Computed values

Formula; Symmetry; Case; Method; Mean atomic volume [Å3/atom]; experimental value
CaSnAs₂O₈; C2/m, No. 12; -; vdW-DF-cx; 13; -
B2 InY; -; -; optB88-vdW; 27; volume = 27.65 Å³/atom (diffraction)
ZrCrN₂; P-6, No. 174; -; PET-OMat-S (machine-learned potential); 11; -
SrHfO₃; P6₃mc, No. 186; under 15 GPa; HSEsol; 13; -
Pd; Fm-3m, No. 225; +1.5% isotropic strain within the (111) plane; PET-MAD-S 1.6 (machine-learned potential); 15; unstrained Pd (Fm-3m): volume = 14.71 Å³/atom (diffraction)
Sr₂AlNbO₆; Fm-3m, No. 225; +1.5% isotropic strain within the (001) plane; DFT-PBEsol; 12; -
Cu₄In₄Se₇S; Imm2, No. 44; -2.4% strain applied along the [010] axis; PET-OMAD-S (machine-learned potential); 23; -
Hf₃CoNi₂Si₃; P3m1, No. 156; -; DFT-PBEsol; 16; -